* Pt<sub>5</sub>Au in P4/mmm: r²SCAN lattice constant a 2.792 Å, lattice constant c 12.04 Å, density 20.73 g/cm³, mean distance to the nearest neighbour 2.783 Å, shortest distance from Pt to its first shell of neighbours 2.780 Å, longest distance from Pt to its first shell of neighbours 2.883 Å
* MoSi<sub>2</sub>C<sub>3</sub> in I-4m2: WC density of states within about 0.2 eV of the Fermi level 0.514 states/eV per atom
* MgCu<sub>2</sub>SiS<sub>2</sub>Se<sub>2</sub> in Fmm2: GGA-PBEsol hole mass (harmonic mean over directions) 0.466 m_e, shear modulus (Hill average) 26.70 GPa, Young's modulus (Hill average) 71.59 GPa, Poisson's ratio (Hill average) 0.341, longitudinal speed of sound in a polycrystal 5.130 km/s
* ordered Cs<sub>0.5</sub>K<sub>0.5</sub>AgO<sub>2</sub> in C2, -3% (001) biaxial strain: optB88-vdW calculated smallest direct gap 1.610 eV
* RbKCdS<sub>2</sub> in I-4m2: GGA-PBEsol lowest optical phonon at the zone centre (negative if imaginary) -26.13 cm⁻¹
* Co6N in P-31m: r²SCAN (remark: without LO-TO splitting) highest zone-center phonon 599 cm⁻¹
* Ge<sub>7</sub>C in Pmm2: GGA-PBEsol lowest optical phonon at the zone centre (negative if imaginary) 66.39 cm⁻¹
* YZn<sub>2</sub>Ga<sub>2</sub> in Fmmm: HSE calculated band gap 0.0 eV
* manganese aluminium boride MAB phase: r2SCAN+rVV10 density of states within about 0.2 eV of the Fermi level 0.319 states/eV per atom, spin polarisation near the Fermi level 63.49 %, largest spin moment on one atom 0.528 μB; vs observed: ordered moment 0.71 μB (for Mn, at 1.6 K, by neutron diffraction)
* HfSeH<sub>2</sub> in R-3m, -1% (0001) biaxial strain: rVV10 energy relative to the unstrained cell 1.939 meV/atom, mean in-plane stress, positive in tension -2.406 GPa
* ordered SrSn<sub>2</sub>Sb<sub>1.5</sub>As<sub>0.5</sub> in Cm: PET-OMAD-S (machine-learned potential) (remark: without LO-TO splitting) highest zone-center phonon 159 cm⁻¹
* ordered La<sub>3</sub>Tl<sub>2</sub>Al<sub>0.5</sub>Ga<sub>0.5</sub> in C2/m: PET-OMat-S (machine-learned potential) formation energy -0.4 eV per atom